Calculations on Sr$_2$GeTe$_4$ (Ama2) with r2SCAN+rVV10 yield a volume of 35.3 A^3/atom.

With r²SCAN, we obtain for Ag3PdF8 (C222) a first-neighbor distance r(Pd–F) of 1.92 Å and a first-neighbor distance r(Ag–F) of 2.11 Å.

Calculations on orthorhombic Co2F5Na (Cmcm, no. 63) with HSE yield a largest sphere-integrated Co moment magnitude of 2.63 Bohr magnetons.

Calculations on SbNS$_2$Cl$_6$ (Immm) with r2SCAN+rVV10 yield a ∂E$_g$/∂p of -169 meV/GPa, a calculated V(dE_g/dV) of 2.54 eV, a calculated dE_g^dir/d ln V of 2.54 eV and a bulk modulus B of 15.1 GPa.

Calculations on Cs$_2$BiPaO$_6$ (Fm$\bar{3}$m) with HSE yield a calculated E$_g$ of 2.19 eV.

Calculations on CsCeCl4 (Cmcm) with r2SCAN+U shifted to the HSE06 gap yield a refractive index n$_a$ at 589 nm of 1.55, a refractive index for 589 nm light polarised parallel to the b-axis of 1.56 and a refractive index for 589 nm light polarised parallel to the c-axis of 1.57.

With r²SCAN, we obtain for Na6VH8 (Fm-3m) a formation energy from the elements of -0.29 eV atom⁻¹.

With r²SCAN, we obtain for Y$_4$Se$_3$S (Pm$\bar{3}$m) an average Bader charge of Y of 1.69 e, an average Bader charge of Se of -1.69 e and an average Bader charge of S of -1.70 e.

Calculations on Sr$_3$Pd$_4$Sb$_4$ (Immm) with r2SCAN+rVV10 yield an unscreened Drude plasma frequency ħω_p of 3.42 eV, a lowest bare plasma energy over all polarisations of 2.42 eV, a lowest-energy plasmon of 12.91 eV, a quasi-static Q$_{LSPR}$ (−ε$_1$/ε$_2$) at 633 nm of 0.20, an α$_s$ (opaque sample) of 52 % and a visible light transmission (VLT) through a 10 nm film of 52 %.

With r²SCAN, we obtain for RbCu2TaS4 (Ama2) a volume of 24.4 A^3/atom.

Calculations on RaB$_2$C$_2$ (I4/mcm) with r²SCAN yield an average electron effective mass of 0.75 m_e.

Calculations on Sc4ZrIn3 (I4/mmm) with r²SCAN yield a spectral width of the hyperbolic regime of 0.00 eV and a mean imaginary part of the interband dielectric function from 800 to 2500 nm of 39.

Calculations on La$_2$Pt$_4$Zn$_5$ (Fmmm) with r²SCAN yield an average Bader charge of La of 1.63 e, an average Bader charge of Pt of -1.13 e and an average Bader charge of Zn of 0.25 e.

With r²SCAN, we obtain for TaNbBeB (Amm2) a principal component of the electric field gradient at the tantalum site of -11.0 ×10²¹ V/m², an asymmetry parameter of the electric field gradient at Ta of 0.17, a Ta quadrupolar coupling magnitude of 842 MHz, a frequency of the uppermost Ta NQR line of 180 MHz, a principal component of the electric field gradient at the niobium site of -3.57 ×10²¹ V/m² and an asymmetry parameter of the electric field gradient at Nb of 0.07.

Calculations on Ta$_9$Nb$_2$ (C2/m) with r²SCAN yield a C11 of 284 GPa, a C12 of 152 GPa, a C13 of 155 GPa, a C22 of 280 GPa, a C23 of 161 GPa and a C33 of 279 GPa.

Calculations on La$_4$YTe$_7$ (Cm) with r2SCAN+rVV10 yield a resistivity–mean free path product along the worst axis of 338 ×10⁻¹⁶ Ω m².

With r²SCAN, we obtain for Ca$_2$AuAl$_7$ (P4mm) a G of 44.6 GPa, a Young's modulus of elasticity of 111 GPa, a Poisson's ratio (μ) of 0.24, a density of 3.78 g cm⁻³, a bulk modulus B of 70.6 GPa and a universal anisotropy of 0.21.

Calculations on antiperovskite Mn3CuN (Pm-3m) with r²SCAN yield a Re(ε) at 633 nm of 6.4 and an Im(ε) at 633 nm of 18.

Calculations on monoclinic Fe4MgNiO8 (C2/m, no. 12) with r2SCAN+U yield an energy above the convex hull of 1 meV per atom and a density of 4.93 g cm⁻³.

With r2SCAN+rVV10, we obtain for CdC$_{10}$N$_2$H$_8$Br$_2$ (Cmmm) a volume of 12.2 A^3/atom. When it is measured, the volume is 12.62 Å³/atom (293 K, diffraction).

Calculations on Mg$_2$AlSbO$_6$ (R3) with r2SCAN shifted to the HSE06 gap yield a refractive index at 589 nm (E ⊥ c) of 1.82 and a refractive index for 589 nm light polarised parallel to the c-axis of 1.81.

Calculations on Pd$_3$Si (I$\bar{4}$) with r²SCAN yield an interband part of Im ε(ω) at a photon energy of 0.5 eV of 94, an interband part of Im ε(ω) at a photon energy of 0.75 eV of 46, an interband part of Im ε(ω) at a photon energy of 1 eV of 32, an interband part of Im ε(ω) at a photon energy of 1.25 eV of 29, an interband part of Im ε(ω) at a photon energy of 1.5 eV of 25 and an interband part of Im ε(ω) at a photon energy of 2 eV of 16.

With r²SCAN, we obtain for CoPtCuGa (F$\bar{4}$3m) an intraband plasma frequency of 5.47 eV, a Fermi velocity v$_F$ (rms) of 6.88 ×10⁵ m/s and a bulk resistivity × electron mean free path of 11.7 ×10⁻¹⁶ Ω m².

With r2SCAN+rVV10, we obtain for BeIBr (Ima2) an a-axis hole mass m$_h$,a of 1.5 m_e, a b-axis hole effective mass of 3.8 m_e and an effective mass of holes in the c direction of 7.1 m_e.